Calculated properties

Q: What does r2SCAN give for CsCl-type AuLi [Pm-3m, cubic]?
A: The formation energy from the elements is -0.53 eV/atom.

Task: estimate the r2SCAN result for Mo8AuRb8Sb7O48 [C2, monoclinic].
Answer: magnetic moment 0.00 μB per atom

Task: estimate the r2SCAN result for Au2ZrHf [P4mm, tetragonal].
Answer: modulus of elasticity in shear 64 GPa and Young's modulus 167 GPa

Q: What does RPBE give for the (10-14) surface of ScTiN2 [R-3m]?
A: The hydrogen adsorption energy calculated with the RPBE functional is 0.57 eV, the RPBE-calculated adsorption energy E_ads for OH is -0.68 eV and the DFT-RPBE adsorption energy of atomic hydrogen minus that of OH is 1.25 eV.

Task: estimate the r2SCAN result for MoTaC [P4/nmm, tetragonal].
Answer: modulus of elasticity in shear 162 GPa and Young's modulus 410 GPa

Task: estimate the HSE06 result for Zn4Mg4P12ON24 [Cm, monoclinic].
Answer: calculated Eg 3.70 eV

Q: What does r2SCAN give for Ga3Ni5Ba [Cmmm, orthorhombic]?
A: The magnetic moment is 0.00 μB per atom.

Task: estimate the r2SCAN result for a LiKGe2O5(001) slab [P2_1/c, monoclinic].
Answer: valence band maximum below the vacuum level 5.18 eV

Q: What does HSE06 give for NbTlO4 [P2/c, monoclinic]?
A: The calculated Eg (direct) is 3.68 eV.

Task: estimate the r2SCAN result for Ni2Sn5 [P-3m1].
Answer: mean atomic volume 23.1 Å^3/atom

Q: What does r2SCAN give for Al4Ni9Si12 [F-43m, cubic]?
A: The mean atomic volume is 12.9 Å^3/atom.

Q: What does r2SCAN give for SnIn2Ti7B6N2 [P3m1, trigonal]?
A: The ρ_calc is 5.99 g cm⁻³, the energy relative to the most stable decomposition products is 37 meV per atom, the cohesive energy of the solid is 5.92 eV/atom and the N(EF) is 0.28 per eV per atom.

Task: estimate the r2SCAN result for the (0001) surface of CsTi2TaS6 [P-62m].
Answer: work function Φ 1.70 eV

When MoSe2 (P63/mmc) is measured, the smallest direct gap is 1.55 eV (single crystal, 300 K, A exciton transition energy, exciton binding not added, piezoreflectance). When MoSe2 (R3m) is measured, the optical gap is 1.54 eV (nanostructure, 1 layer, photoluminescence).
Task: estimate the r2SCAN+rVV10 result for 3R-MoSe2 [R3m].
Answer: calculated Eg (direct) 1.55 eV and calculated electronic band gap Eg with SOC included 0.98 eV

Q: What does r2SCAN give for Sn5As6 [P-3m1, trigonal]?
A: The bulk modulus K is 30 GPa.

Task: estimate the r2SCAN+rVV10 result for GaSiTe [R-3m, rhombohedral].
Answer: formation energy from the elements -0.25 eV/atom

Q: What does r2SCAN give for BeZnSe2 [Pm, monoclinic]?
A: The modulus of elasticity in shear is 39 GPa and the Young's modulus is 99 GPa.

In experiments on Mg3N2 (Ia-3), the band gap is 2.8 eV.
Q: What does HSE06 give for Mg3N2 [R-3, rhombohedral]?
A: The calculated Eg is 1.04 eV.

Q: What does r2SCAN give for CoFeB [P4/mbm, tetragonal]?
A: The ρ_calc is 7.84 g cm⁻³, the energy relative to the most stable decomposition products is 48 meV per atom, the cohesive energy of the solid is 5.40 eV/atom and the N(EF) is 0.68 per eV per atom.

Q: What does r2SCAN give for Pd2Ni7B8 [C2/m, monoclinic]?
A: The ρ_calc is 7.92 g cm⁻³, the cohesive energy of the solid is 5.52 eV/atom and the N(EF) is 0.292 per eV per atom.

Q: What does r2SCAN give for a Pd2TiLi(221) slab [Fm-3m, cubic]?
A: The work function Φ is 3.87 eV.

Q: What does the study of doping limits (r2SCAN, against HSE06's band edges) give for AgIr(SO4)2 [C2/m]?
A: The p-type doping limit above the VBM is -0.56 eV.

Q: What does HSEsol give for Li17MnTiTa17O36 [Cm]?
A: The ρ_calc is 9.62 g cm⁻³ and the energy relative to the most stable decomposition products is 13 meV per atom.

Task: estimate the r2SCAN+rVV10 result for Sb2TeSe3 [P21/m].
Answer: modulus of elasticity in shear 16 GPa and Young's modulus 39 GPa

Q: What does HSE06 give for La3Sb5O12 [I-43m, cubic]?
A: The calculated Eg (direct) is 4.31 eV.

Q: What does HSE06 give for kesterite SnZnCu2S4?
A: The magnetic moment is 0.00 μB per atom.

Task: estimate the r2SCAN result for TaNiSr2O6 [I4/m, tetragonal] (remark: the magnetic order is undecided).
Answer: magnetic moment 0.10 μB per atom

Q: What does r2SCAN give for Ga4Be3Si3B2N12 [Pc, monoclinic]?
A: The electron effective mass m* is 0.46 mₑ.

Task: estimate the r2SCAN+rVV10 result for KSc2HfTaN5 [R3m].
Answer: formation energy from the elements -1.76 eV/atom

Q: What does r2SCAN give for a Ta2B(01-11) slab [P-3m1, trigonal]?
A: The work function Φ is 4.95 eV.

Task: estimate the HSE06 result for PdPrCsO3 [C2/m, monoclinic].
Answer: formation energy from the elements -1.96 eV/atom

Q: What does r2SCAN give for Cs4IrSi22 [P42/mmc]?
A: The modulus of elasticity in shear is 52 GPa and the Young's modulus is 124 GPa.